Simulation summary

crystal & space group & system & method & result & experimental value \\
\hline
indium monosulfide & R3m, no. 160 & using the InSe cell parameters & PBEsol & calculated band gap 0.28 eV & unstrained InS (orthorhombic, Pnnm): band gap = 1.9 eV \\
B20 osmium monosilicide & - & - & PBE & calculated band gap 0.50 eV & band gap = 0.34 eV (cubic) \\
FePS$_{4}$ & - & freestanding sheet, using the NiPS$_{4}$ cell parameters & LDA & work function 5.52 eV & - \\
B-niobia & C2/c, no. 15 & uniaxial [010] strain of +2% & PBE & a 12.82 Å; lattice parameter b 5.040 Å; c-axis length 5.599 Å; density 5.021 g cm⁻³; mean distance to the closest neighbouring atom 1.866 Å; smallest first-neighbour distance of niobium 1.804 Å & Nb2O5 (C2/c): a = 12.73 Å (crystal structure determination, on the paper's own axes); unstrained Nb2O5 (B, C2/c): density = 5.29 g/cm³ (X-ray) \\
Li$_{6}$CSe & P-6m2, no. 187 & P = 9 GPa & r2SCAN & change in cell volume -15.17 % & - \\
Heusler Ni$_{2}$MnSn & Fm-3m, no. 225 & (111) biaxial strain, ε = +0.8% & LDA & net magnetization 0.93 μ_B/atom & unstrained Ni2MnSn (Heusler, Fm-3m): saturation moment per atom = 1.01 μB (10 K) \\
Nb$_{4}$CN$_{2}$ & I4/mmm, no. 139 & +1.5% biaxial strain parallel to (001), zero out-of-plane strain & PBE & density of electronic states g(E) within roughly 0.2 eV on either side of the Fermi level 0.482 states/eV per atom; strain-induced change in total energy 10.73 meV atom⁻¹; average in-plane stress (tensile positive) 9.246 GPa & - \\
silver chromium disulfide & R-3m, no. 166 & - & PBEsol & net magnetization 0.00 μ_B/atom & - \\